formula; symmetry; system; theory; result; measured
Mg2Cd3S3Se2; #160; +3% biaxial strain in the (0001) plane; optB88-vdW; calculated smallest valence-to-conduction band gap at the same k-point 0.889 eV; -
LuSH; #187; on the lattice of YSH; AM05; calculated smallest valence-to-conduction band gap at the same k-point 1.969 eV; -
MoW3O12 (molybdenum tungsten oxide); #6; +1.6% biaxial strain in the (001) plane; HLE17; calculated smallest valence-to-conduction band gap at the same k-point 1.113 eV; -
Li2TlAlSe4 (lithium thallium aluminum selenide); #82; -1% biaxial strain in the (001) plane; PBEsol+D3(BJ); calculated smallest valence-to-conduction band gap at the same k-point 1.577 eV; -
indium tantalate; #12; +1.5% uniaxial strain along [010]; hybrid DFT (HSE06); "calculated smallest valence-to-conduction band gap at the same k-point 5.721 eV; strain energy 2.301 meV atom⁻¹; uniaxial tensile stress (negative in compression) 3.444 GPa"; -
Ge3Si; #160; +2% biaxial strain in the (0001) plane, other dimensions held; GW (G₀W₀@HSE06); calculated smallest valence-to-conduction band gap at the same k-point 0.871 eV; -
KNaTiF6; P312; +1% biaxial strain in the (10-10) plane; hybrid DFT (HSE06); calculated smallest valence-to-conduction band gap at the same k-point 7.310 eV; -
A-type yttrium oxide; #164; +2.4% biaxial strain in the (0001) plane; hybrid DFT (HSE06); calculated smallest valence-to-conduction band gap at the same k-point 5.979 eV; unstrained Y2O3 (Ia-3): band gap 5.7 eV
Zn2GeTe4; #121; -; B3PW91; calculated smallest valence-to-conduction band gap at the same k-point 2.114 eV; -
In2GaAl2N5 (indium gallium aluminum nitride); #119; -; hybrid DFT (HSE06); calculated smallest valence-to-conduction band gap at the same k-point 2.180 eV; -
CsYLuF7 (cesium yttrium lutetium fluoride); #38; -; SOGGA; calculated smallest valence-to-conduction band gap at the same k-point 6.357 eV; -
digallium pentatelluride; #36; -; DFT (LDA); calculated smallest valence-to-conduction band gap at the same k-point 0.692 eV; Ga2Te5 (I4/m): smallest direct gap 1.36 eV (film, optical absorption corrected for scattering)
Li2TlPO4; #121; -; TPSSh; calculated smallest valence-to-conduction band gap at the same k-point 4.255 eV; -
wurtzite cadmium selenide; -; -; hybrid DFT (HSE06); calculated smallest valence-to-conduction band gap at the same k-point 1.573 eV; band gap 1.7 eV (bulk)
AlNbO4; Cmmm; -; hybrid DFT (HSE06); calculated smallest valence-to-conduction band gap at the same k-point 3.053 eV; -
intermetallic ZrCoBi; #216; +2% uniaxial strain along [110]; hybrid DFT (HSE06); calculated smallest valence-to-conduction band gap at the same k-point 2.284 eV; -